- monoclinic niobium vanadium molybdenum oxide NbVMoO₈ (No. 8): DFT-r2SCAN a-axis length 20.01 Å, b 3.729 Å, β angle of the conventional unit cell 90.59 degrees
- tetragonal sodium rhenium oxide NaReO₄ (No. 88): DFT-r2SCAN a-axis length 5.335 Å, length of lattice vector c 11.58 Å; vs experiment: a = 5.362, c = 11.718 Å (scheelite)
- trigonal Ga₄SSe₂Te (No. 156): PBE+D3(BJ) a-axis length 3.823 Å, length of lattice vector c 15.87 Å
- Zr3CN (R32): DFT-PBEsol a-axis length 5.654 Å, length of lattice vector c 15.77 Å
- hexagonal titanium chromium boride TiCrB (No. 189): DFT-PBE a-axis length 6.061 Å, length of lattice vector c 3.124 Å
- hcp Co: DFT-PBE a-axis length 2.490 Å, length of lattice vector c 4.025 Å, theoretical density 9.054 g cm⁻³, mean distance to the closest neighbouring atom 2.473 Å, mean interatomic distance between cobalt and its 12 nearest neighbouring atoms 2.482 Å; vs experiment: a = 2.51, c = 4.09 Å, density = 8.9 g/cm³ (α, hexagonal)
- ZrS (P4/nmm), Se substituting for S, 1 in 16: DFT (LDA) a-axis length 3.571 Å, length of lattice vector c 5.388 Å, average distance from the dopant site to its 6 nearest neighbors 2.712 Å, volumetric strain based on volume per atom 0.826 %
- trigonal As₅Ga₄In₂Sb (No. 156): DFT-r2SCAN a-axis length 4.161 Å, length of lattice vector c 20.55 Å
- monoclinic Ta-Co-Al compound Ta₃Co₈Al (No. 12): DFT-PBE a-axis length 8.810 Å, b 5.344 Å, length of lattice vector c 6.790 Å, theoretical density 11.70 g cm⁻³, mean distance to the closest neighbouring atom 2.481 Å, β angle of the conventional unit cell 112.4 degrees
- orthorhombic Sb₂Te₃ (No. 62): PBE+D3(BJ) a-axis length 12.49 Å, b 4.218 Å, length of lattice vector c 12.02 Å
- molybdenum sulfide MoS₂, 2D form: DFT-PBE a-axis length 3.182 Å, vertical height h between the lowest and highest atoms 3.126 Å
- tetragonal cadmium aluminum sulfide CdAl₂S₄ (No. 141), substitutional Cl impurity at the S site, 1/16 substitution: DFT-PBEsol a-axis length 7.290 Å, length of lattice vector c 10.25 Å, average distance from the dopant site to its 4 nearest neighbors 2.709 Å, volumetric strain based on volume per atom 1.028 %
- tetragonal yttrium titanium silicide YTiSi (No. 129): DFT-PBEsol a-axis length 3.994 Å, length of lattice vector c 7.505 Å; vs experiment: a = 4.029 Å (powder X-ray diffraction)
- tetragonal O₃SrTi: DFT-PBE a-axis length 5.564 Å, length of lattice vector c 7.900 Å, theoretical density 4.984 g cm⁻³, mean distance to the closest neighbouring atom 2.115 Å, mean interatomic distance between strontium and its 12 nearest neighbouring atoms 2.787 Å; vs experiment: a = 5.507, c = 7.796 Å (50 K); O3SrTi (Pm-3m): density = 5.123 g/cm³ (298 K)
- trigonal Pb₃S₂Se (No. 164), substitutional Sb impurity at the Pb site (next to 3 S and 3 Se), 8.33% Sb-doped: DFT-PBEsol a-axis length 4.241 Å, length of lattice vector c 10.18 Å, average distance from the dopant site to its 6 nearest neighbors 2.864 Å, volumetric strain based on volume per atom -0.518 %
- monoclinic indium gallium phosphide InGa₂P₃ (No. 8): DFT-r2SCAN a-axis length 20.54 Å, b 3.947 Å, length of lattice vector c 6.870 Å, theoretical density 4.386 g cm⁻³, mean distance to the closest neighbouring atom 2.386 Å, β angle of the conventional unit cell 109.3 degrees
- cubic cobalt phosphide CoP₃ (No. 204): DFT-PBEsol a-axis length 7.640 Å; vs experiment: a = 7.706 Å (skutterudite)
- tetragonal Al-Mn-Cu compound Al₂MnCu (No. 123), substitutional Ni impurity at the Cu site, 1/8 substitution: DFT-PBEsol a-axis length 2.790 Å, length of lattice vector c 6.506 Å, average distance from the dopant site to its 12 nearest neighbors 2.618 Å, volumetric strain based on volume per atom -0.570 %
- SnGe3Si12 (Cm): DFT-PBEsol a-axis length 17.07 Å, b 3.921 Å, length of lattice vector c 12.99 Å
- orthorhombic zirconium titanium oxide ZrTi₃O₈ (No. 21): DFT-PBE a-axis length 5.448 Å, b 10.02 Å, length of lattice vector c 5.455 Å
- monoclinic AlGaO₃ (No. 12): DFT-PBEsol a-axis length 12.02 Å, b 2.963 Å, length of lattice vector c 5.728 Å, theoretical density 4.859 g cm⁻³, mean distance to the closest neighbouring atom 1.847 Å, β angle of the conventional unit cell 104.2 degrees
- rhombohedral GeSe (No. 160): rVV10 a-axis length 4.012 Å, length of lattice vector c 10.62 Å, theoretical density 5.104 g cm⁻³, mean distance to the closest neighbouring atom 2.692 Å, mean interatomic distance between selenium and its 3 nearest neighbouring atoms 2.692 Å; vs experiment: c = 10.01 Å (powder XRD); GeSe (orthorhombic, Pnma): density = 5.6 g/cm³ (298 K)
- monoclinic gallium scandium nitride GaSc₅N₆ (No. 6): DFT-r2SCAN a-axis length 3.643 Å, b 4.498 Å, length of lattice vector c 9.760 Å
- tetragonal copper oxide CuO (No. 131): DFT-PBEsol a-axis length 2.897 Å, length of lattice vector c 5.101 Å